DFT results

According to r²SCAN+rVV10, In1 Nb1 Ru1 S5 (I-4) has a density of 4.92 g/cm³, an energy above competing phases of 102 meV/atom and a cohesive energy of 4.79 eV/atom.

At the r²SCAN+rVV10 level, Cr<sub>2</sub>Si (P4<sub>2</sub>/mmc) shows a density of 6.30 g/cm³, a cohesive energy of 4.24 eV/atom and a states at Fermi level of 0.584 per eV per atom.

At the r²SCAN+rVV10 level, SrZnSb<sub>3</sub> (C2/m) shows a net moment of 0.00 μB/atom.

At the r2SCAN level, Mn<sub>2</sub>NiGa martensite (I-4m2) shows a volume of 12.9 Å³/atom.

At the r2SCAN level, Mg7Cd2Fe21O39N (Cm) shows a density of 4.80 g/cm³ and a cohesive energy of 5.08 eV/atom.

According to r²SCAN+U+V (U and V by linear response), CrVF5 (C2/c) (element: V) has a largest moment of an atom by r2SCAN+U+V of 3.12 μB.

According to r2SCAN, Cr<sub>3</sub>CoNiGeC (F-43m) has a volume of 11.3 Å³/atom.

According to r2SCAN, PtSi<sub>3</sub> (R-3m) has a volume of 18.0 Å³/atom.

According to r²SCAN+rVV10, LaBiPdS<sub>5</sub> (P2<sub>1</sub>/c) has a volume of 22.2 Å³/atom.

According to r2SCAN, KCo<sub>2</sub>Ge<sub>2</sub> (I4/mmm) has a calculated band gap of 0.00 eV.

At the r²SCAN+rVV10 level, bismuth manganite (BiMnO<sub>3</sub>) (P6<sub>3</sub>cm) shows an energy of formation of -1.67 eV/atom.

According to HSE06, AgTiO<sub>3</sub> (Cmmm) has an energy of formation of -1.77 eV/atom.

At the r2SCAN level, α-LAH shows a volume of 11.2 Å³/atom. As measured, LiAlH4 (P21/c) has a volume of 11.47 Å³/atom (diffraction).

According to r²SCAN+U, BaMnNbO5 (P-1) has an energy of formation of -2.87 eV/atom.

According to r2SCAN, La<sub>2</sub>MoO<sub>6</sub> (Ccce) has a calculated band gap of 3.05 eV. When La2MoO6 (I-42m) is measured, the band gap is 3.65 eV (powder, absorption edge from reflection spectrum).

At the r2SCAN level, SrIrAs (I41md) shows a density of 8.66 g/cm³, an energy above competing phases of 77 meV/atom, a cohesive energy of 4.75 eV/atom and a states at Fermi level of 0.48 per eV per atom.

At the r²SCAN+rVV10 level, Mn<sub>3</sub>RuGaSb<sub>5</sub> (R3m) (remark: the magnetic order is undecided) shows a net moment of 0.00 μB/atom.

According to r²SCAN+rVV10, Y<sub>3</sub>RuSb<sub>4</sub> (P-3m1) has an energy of formation of -1.02 eV/atom.

According to r2SCAN, Sn<sub>3</sub>Ge<sub>2</sub> (I4<sub>1</sub>/amd) has an energy of formation of 0.04 eV/atom.

At the r2SCAN level, Hf<sub>5</sub>C<sub>2</sub> (R-3m) shows a density of 12.74 g/cm³, an energy above competing phases of 29 meV/atom, a cohesive energy of 7.35 eV/atom and a states at Fermi level of 0.37 per eV per atom.

At the HSE06 level, Cd<sub>2</sub>Ru<sub>2</sub>O<sub>7</sub> (Fd-3m) shows an energy of formation of -1.01 eV/atom.

At the r2SCAN level, CoAlB (I4/mmm) (remark: the magnetic order is undecided) shows a largest atomic moment of 0.49 μB, a magnetisation of 0.00 T, a size of the spin polarisation at Fermi level of 0.00 % and a lead of parallel spins over the best other order of -1 meV per magnetic atom.

At the r²SCAN+U level, ZnMn<sub>3</sub>O<sub>4</sub> (I-42m) shows a density of 4.74 g/cm³ and an energy above competing phases of 17 meV/atom.

According to r2SCAN, FeOs<sub>2</sub>Al<sub>2</sub> (I4/mmm) has a shear modulus of 140 GPa and a Young's modulus of 348 GPa.